First-principles data

According to r2SCAN+U, Na2FeO3 in C2/m has a mean atomic volume of 10.8 Å3/atom.

At the r2SCAN meta-GGA level, Ce2PuTaN5 in Cmc21 shows a mean atomic volume of 14.6 Å3/atom.

According to r2SCAN meta-GGA, DyNi9In2 in P4/mbm has a mean atomic volume of 13.3 Å3/atom.

At the r2SCAN meta-GGA level, Au4InSn3 in P2/c shows a mean atomic volume of 23.0 Å3/atom.

At the r2SCAN+U+rVV10 level, Cs2CaVBr6 in R-3m shows a mean atomic volume of 33.4 Å3/atom.

According to r2SCAN meta-GGA, NpIrSn in Amm2 has a mean atomic volume of 21.6 Å3/atom.

At the r2SCAN meta-GGA level, La2PdPtO6 in C2/m shows a mean atomic volume of 13.6 Å3/atom.

According to r2SCAN meta-GGA, BaLa2Ag2Sn2 in R-3m has a mean atomic volume of 30.1 Å3/atom.

According to r2SCAN+rVV10, BaSnTe2 in P4/mmm has a mean atomic volume of 38.0 Å3/atom.

According to r2SCAN+rVV10, C4H4CdN10 in Pbcn has a mean atomic volume of 10.3 Å3/atom. When it is measured, the volume is 10.70 Å³/atom (296 K, diffraction).

According to r2SCAN meta-GGA, Ti5Bi2 in C2/m has a mean atomic volume of 19.1 Å3/atom.

At the r2SCAN+rVV10 level, C5H5CuN6O in P2_1/c shows a mean atomic volume of 10.0 Å3/atom. Experiment gives C5H5CuN6O (P21/c) a volume of 10.86 Å³/atom (298 K, diffraction).

According to r2SCAN meta-GGA, Ba2Ag3InSn4 in P-4m2 has a mean atomic volume of 27.5 Å3/atom.

According to r2SCAN meta-GGA, Ba2Ag2Au15 in R-3m has a mean atomic volume of 20.4 Å3/atom.

According to r2SCAN meta-GGA, Li3Ca2TaSe6 in C2/m has a mean atomic volume of 22.4 Å3/atom.

At the r2SCAN meta-GGA level, MgRh2P in Pnma shows a mean atomic volume of 14.3 Å3/atom.

According to r2SCAN+rVV10, TlPuS2 in R-3m has a mean atomic volume of 26.9 Å3/atom.

At the r2SCAN meta-GGA level, NaMg2RuH7 in P63/mmc shows a mean atomic volume of 9.8 Å3/atom.

At the r2SCAN meta-GGA level, ScPdAu in Cmcm shows a mean atomic volume of 17.8 Å3/atom.

According to r2SCAN meta-GGA, La3RuAg in Pnma has a mean atomic volume of 29.7 Å3/atom.

According to r2SCAN+rVV10, Re2O4Cl5 in P-1 has a mean atomic volume of 21.2 Å3/atom. Experiment gives Re2O4Cl5 (P1) a volume of 22.82 Å³/atom (diffraction).

According to r2SCAN meta-GGA, FeRh4Ge2 in R-3m has a mean atomic volume of 14.4 Å3/atom.

According to r2SCAN meta-GGA, Rb4PdSi2O7 in P-1 has a mean atomic volume of 18.9 Å3/atom.

According to r2SCAN meta-GGA, TbAuSn in P6_3mc has a mean atomic volume of 23.6 Å3/atom.

According to r2SCAN meta-GGA, Sc2Pd9Te in P4/mmm has a mean atomic volume of 16.0 Å3/atom.

According to r2SCAN+rVV10, Na2ZnGeSe4 in I-4 has a mean atomic volume of 25.6 Å3/atom.

According to r2SCAN meta-GGA, Ba2Pd2Ag in Immm has a mean atomic volume of 26.9 Å3/atom.

At the r2SCAN meta-GGA level, Sc4Pd3Cu in P4/mmm shows a mean atomic volume of 17.6 Å3/atom.

At the r2SCAN+rVV10 level, Na2TlSbBr6 in R3 shows a mean atomic volume of 32.5 Å3/atom.

At the r2SCAN meta-GGA level, WIrPt in Imm2 shows a mean atomic volume of 14.9 Å3/atom.

According to r2SCAN meta-GGA, Y4CuZn2Ga in R-3m has a mean atomic volume of 22.2 Å3/atom.

According to r2SCAN meta-GGA, K2PuW3O12 in R-3m has a mean atomic volume of 16.2 Å3/atom.